Simulation summary

With r2SCAN meta-GGA, we obtain for W<sub>2</sub>TeO<sub>9</sub> in P4/mmm, No. 123 a cell volume per atom of 13.6 Å3/atom.

With GFN1-xTB (tight binding), we obtain for zinc-blende gallium nitride (+0.8% biaxial strain in the (001) plane) a cell volume per atom of 13.0 Å3/atom. In the lab, unstrained GaN (P63mc) shows a volume of 11.52 Å³/atom (diffraction).

Calculations on YIn<sub>2</sub>N<sub>3</sub> in Immm, No. 71 (+1.6% biaxial strain in the (001) plane) with GGA-PBE yield a cell volume per atom of 13.9 Å3/atom.

With MACE-MPA-0 (machine-learned potential), we obtain for BaTiO2S in P4/mmm a cell volume per atom of 16.4 Å3/atom.

Calculations on ordered Sn<sub>0.5</sub>Ge<sub>0.4</sub>Si<sub>0.1</sub> in Cm, No. 8 with GFN1-xTB (tight binding) yield a cell volume per atom of 28.0 Å3/atom.

With SevenNet-l3i5 (machine-learned potential), we obtain for LiCrPBr in P3m1 (+3% biaxial strain in the (0001) plane) a cell volume per atom of 19.6 Å3/atom.

Calculations on ordered MgZr<sub>0.5</sub>Ti<sub>0.5</sub>O<sub>3</sub> in I4/m, No. 87 with GGA-PBE yield a cell volume per atom of 11.6 Å3/atom.

With GGA-PBEsol, we obtain for AgNiAsCl in R3m, No. 160 a cell volume per atom of 17.4 Å3/atom.

With GGA-PBEsol, we obtain for rhombohedral sodium niobate in R3c, No. 161 a cell volume per atom of 11.9 Å3/atom. As measured, it has a volume of 11.93 Å³/atom (84 K, diffraction).

Calculations on HfSi3O8 in Fmm2 with SevenNet-l3i5 (machine-learned potential) yield a cell volume per atom of 20.7 Å3/atom.

Calculations on Na<sub>2</sub>Li<sub>2</sub>OSe in R3m, No. 160 (at 6 GPa) with SevenNet-0 (machine-learned potential) yield a cell volume per atom of 15.0 Å3/atom.

With GGA-PBE, we obtain for GaAl<sub>2</sub>P<sub>3</sub> in P3m1, No. 156 a cell volume per atom of 20.9 Å3/atom.

Calculations on SiZrGe<sub>2</sub>O<sub>8</sub> in Pmm2, No. 25 with PBE+D3(BJ) yield a cell volume per atom of 10.9 Å3/atom.

With SevenNet-0 (machine-learned potential), we obtain for fcc silver a cell volume per atom of 18.1 Å3/atom. As measured, it has a volume of 17.06 Å³/atom (diffraction).

With LAK, we obtain for Li2PbSi in P63/mmc (at 2 GPa) a cell volume per atom of 22.1 Å3/atom.

Calculations on ordered Mg<sub>0.75</sub>Zn<sub>0.25</sub>O in R-3m, No. 166 with AM05 yield a cell volume per atom of 9.6 Å3/atom.

With GGA-PBE, we obtain for Ti<sub>2</sub>NbMoN<sub>4</sub> in P3m1, No. 156 (+0.5% uniaxial strain along [1-100]) a cell volume per atom of 10.2 Å3/atom.

Calculations on ordered HgS<sub>0.5</sub>Se<sub>0.5</sub> in P3m1, No. 156 with LAK yield a cell volume per atom of 29.6 Å3/atom.

Calculations on ordered Cd<sub>0.75</sub>Zn<sub>0.25</sub>Se in P3m1, No. 156 with Stillinger-Weber (force field) yield a cell volume per atom of 26.3 Å3/atom.

Calculations on MgCu2-type CaAl<sub>2</sub> with MACE-MPA-0 (machine-learned potential) yield a cell volume per atom of 21.2 Å3/atom. When CaAl2 (Fd-3m) is measured, the volume is 21.49 Å³/atom (diffraction).

With GGA-PBE, we obtain for W<sub>2</sub>CoNi in Pmmm, No. 47 a cell volume per atom of 13.3 Å3/atom.

Calculations on FeCoB2 in I-4m2 with PET-OMat-S (machine-learned potential) yield a cell volume per atom of 7.9 Å3/atom.

With GGA-PBE, we obtain for CuCrAsI in R3m, No. 160 a cell volume per atom of 22.9 Å3/atom.

With GGA-PBE, we obtain for SnGe4SiN8 in C2/m a cell volume per atom of 10.5 Å3/atom.

Calculations on In2SeS in P-6m2 (-1.6% biaxial strain in the (0001) plane) with PBE+D3(BJ) yield a cell volume per atom of 27.1 Å3/atom.

With SevenNet-0 (machine-learned potential), we obtain for Ta<sub>2</sub>NbN<sub>3</sub> in P-6, No. 174 a cell volume per atom of 11.6 Å3/atom.

With MACE-MPA-0 (machine-learned potential), we obtain for ScInAlN<sub>3</sub> in P3m1, No. 156 a cell volume per atom of 11.0 Å3/atom.

Calculations on Ruddlesden-Popper Sr<sub>2</sub>ZrO<sub>4</sub> in I4/mmm, No. 139 (+0.5% uniaxial strain along [110]) with rigid-ion Morse (force field) yield a cell volume per atom of 15.9 Å3/atom.

With r2SCAN+rVV10, we obtain for Rb4Pd3Ni3S8 in C2 a cell volume per atom of 22.9 Å3/atom.

Calculations on TaTiN<sub>2</sub> in P-6m2, No. 187 with GGA-PBE yield a cell volume per atom of 10.4 Å3/atom.

Calculations on KLi2MnO3 in Cmcm with PBE+U yield a cell volume per atom of 12.8 Å3/atom.

Calculations on delta′-niobium nitride in P6<sub>3</sub>/mmc, No. 194 with RPBE yield a cell volume per atom of 11.1 Å3/atom. Experimentally, it has a volume of 10.55 Å³/atom (diffraction).